Computed values

At the r²SCAN level, HfZnGe in P4/nmm shows an E_f of -0.4 eV per atom. According to r2SCAN+U+rVV10, Cu2PuBr6 in P21/c has a ΔE_hull of 6 meV/atom, a calculated density of 5.59 g/cm^3 and a formation energy with SOC of -1.125 eV per atom. According to r²SCAN, ordered Ta0.5Nb0.5Fe2 in F-43m has a n(Ta 5d) per atom summed over filled states of 4.1, a centroid of the occupied Ta 5d PDOS (EF = 0) of -2.43 eV, a n(Nb 4d) per atom summed over filled states of 4.4, a centroid of the occupied Nb 4d PDOS (EF = 0) of -2.40 eV, a n(Fe 3d) per atom summed over filled states of 6.7 and a centroid of the occupied Fe 3d PDOS (EF = 0) of -2.70 eV. According to r2SCAN+U, gasparite-(Ce) (CeAsO4) has an average Bader volume per Ce atom of 17.2 Å³, an average Bader volume per As atom of 7.6 Å³ and an average Bader volume per O atom of 14.3 Å³. Experimentally, ZnSiAs2 (I-42d) has a refractive index of 3.1 (experimental value quoted from a compilation) and an electronic permittivity of 10.308 (in the basal plane). According to r2SCAN shifted to the HSE06 gap, chalcopyrite ZnSiAs2 has a refractive index n (λ → ∞) of 3.22, an ε_inf of 10.4, a 589 nm refractive index of 3.77, a static electronic birefringence of 0.021, a birefringence (λ = 589 nm) of 0.069 and a photon energy at which the direct absorption coefficient reaches 1 μm⁻¹ of 2.16 eV. According to r²SCAN, Ba2Ag4Zn3In in P-4m2 has a volume-specific absorption cross-section σ_abs/V of a small sphere in H₂O (400–700 nm) of 24 μm²/μm³ and a volume-specific absorption cross-section σ_abs/V of a small sphere in H₂O (700–1350 nm) of 4.1 μm²/μm³. According to r²SCAN, Sc2PtAu6 in C2/m has a wavelength of the reflectance dip of 400 nm and a reflectance at the local minimum of the reflection spectrum of 46 %. At the r²SCAN level, Sr3WO6 in R-3 shows a mh* (ab plane) of 5.3 m₀ and a c-axis hole effective mass of 7.5 m₀.